DFT results

PBE+D3(BJ) gives neutral selenium on the molybdenum site (Se(Mo)) (site 2 of 3) in WMo3Se8 in #25 (24-atom cell) (remark: doubtful: the moment doesn't fit the electron count, so bands are partly filled on this k-mesh) a net spin moment of the cell of 0.607 μB and a largest spin moment on one atom of 0.204 μB.
DFT-PBE gives a neutral vacant tellurium site (Va(Te)) in a sheet of HfTe2 (hafnium(IV) telluride) (36-atom cell, Te-rich) (remark: doubtful: it includes the strain energy of another functional's geometry) a formation energy of 2.39 eV.
SevenNet-0 (machine-learned potential) gives LiAgGa2S4 in Fmm2 a volume of 21.2 Å³ per atom.
DFT-r2SCAN gives the (010) surface of Al2GaAs3 in Imm2 (12.2 Å film) a calculated smallest direct gap of 1.987 eV.
DFT-HSE06 predicts that cubic aluminium arsenide has a calculated widest gap near the Fermi level of 2.167 eV and a calculated gap between filled and empty levels of 2.167 eV. When it is measured, the band gap is 2.1 eV (zinc blende, photoresponse of surface barrier contact).
PBE+D3(BJ) gives Sn4S7Se in P3m1 a lattice constant a of 3.688 Å and a lattice constant c of 23.30 Å.
DFT-PBEsol gives the (0 1 0) facet of AgInSn in #8 (10.6 Å film) a calculated band gap of 0.00 eV.
DFT-r2SCAN gives CdHg2Te3 in #156 a lattice constant a of 4.649 Å and a lattice constant c of 11.37 Å.
DFT-PBEsol gives arsenic incorporated on the selenium sublattice (As(Se)) in Hg3SeTe2 in #119 (1 in 5) a substitution energy of 0.93 eV.
DFT-PBEsol predicts that a neutral vacant oxygen site (Va(O)) (site 7 of 8) in MgZn7O8 in #156 (48-atom cell) has a calculated widest gap near the Fermi level of 1.071 eV and a calculated gap between filled and empty levels of 1.071 eV.
DFT-PBE predicts that germanium incorporated on the silicon sublattice (Ge(Si)) in LuRu2Si2 in #139 (1 in 10) has a substitution energy of 0.70 eV.
DFT-PBE gives a neutral native tellurium interstitial (Te(i)) in cubic zinc telluride (32-atom cell) a largest shift of a host atom of 1.388 Å.
DFT-PBE gives scheelite zirconium orthogermanate a volume of 10.8 Å³ per atom. Measurements on it find a volume of 10.41 Å³/atom (diffraction).
HSE06@PBE gives the (0 1 0) facet of HgZn3S4 in #8 (5.9 Å film) a calculated band gap of 3.09 eV.
DFT-HSE06 gives the (11-20) surface of HgZnSeTe in P3m1 (8.5 Å film) a calculated band gap of 1.92 eV.
DFT-PBEsol gives Mg4SnGeSi2N8 in #1 a transverse speed of sound in a polycrystal of 4.575 km/s and an elastic Debye temperature of 667.9 K.